When Na3Ca3AsSb2 (space group #189) is calculated with r2SCAN+D4+SOC, the hole effective mass (harmonic mean over directions) is 0.319 m_0.
We ran WC on SrMg5Sb4 (space group #164) and found that its calculated band gap is 0.43 eV.
When ZrCrAu8 (space group P4/m) (on the lattice of ZrTiAu8) is calculated with PBEsol (remark: without LO-TO splitting), the top zone-centre optical mode is 186 1/cm.
When AlCu3 (space group #166) is calculated with r2SCAN+D4, the average DOS within approximately ±0.4 eV of the Fermi level is 0.289 states/eV per atom.
When In3AlSbAs3 (space group #38) is calculated with HSE12, the effective mass of electrons is 0.06 m_0.
We ran HSE06 on WZ InAs (+1% uniaxial strain along [11-20]) and found that its calculated band gap is 0.39 eV. In experiments on InAs (wurtzite, P63mc), the band gap is 0.44 eV (nanostructure, 300 K, polarized photocurrent spectroscopy).
When Rb2Ga2SiGe (space group P-6m2) (+3% biaxial strain in the (0001) plane, other dimensions held) is calculated with BEEF-vdW, the lowest optical-branch frequency at the BZ center (negative for an imaginary mode) is 46.60 1/cm.
When MgAl2S4 (space group #166) is calculated with evGW0@r2SCAN, the calculated band gap is 3.82 eV. As measured, MgAl2S4 (Pnma) has a band gap of 4.14 eV (single crystal, 300 K, optical energy gap).